DFT results

According to GGA-PBE, zinc-blende GaAs (space group F-43m) (remark: doubtful: the gap is so narrow that the bands may be crossed or inverted) has a calculated energy gap of 0.1 eV. In experiments on it, the band gap is 1.42 eV (cubic, direct).

According to DFT-LDA, ordered Cd0.5Hg0.5Te (space group P3m1) (-1% uniaxial deformation along [11-20]) has a calculated energy gap of 0.0 eV.

According to GGA-PBEsol, Ca5CdO6 (space group Cm) (+0.75% uniaxial deformation along [100]) has a calculated energy gap of 2.4 eV.

At the mBJ level, BaSr2Ti3O9 (space group P-3m1) (biaxially strained by +1% in the (0001) plane, cell otherwise fixed) shows a calculated energy gap of 2.7 eV.

According to r2SCAN meta-GGA, InSc2BN4 (space group Cm) (-1.5% equibiaxial strain in (010)) has a calculated energy gap of 1.2 eV.

According to DFT-LDA, stannite-type Cu2CdSnTe4 has a calculated energy gap of 0.0 eV.

At the HSE06 hybrid DFT level, Pb3HfTi2O9 (space group Cmm2) shows a calculated energy gap of 3.4 eV.

According to GGA-PBEsol, Ba2ZrTiO6 (space group P4/mmm) (-1% biaxial strain in the (001) plane) has a calculated energy gap of 2.2 eV. When unstrained Ba2ZrTiO6 (alloy, Pm-3m) is measured, the band gap is 3.3 eV (diffuse reflectance).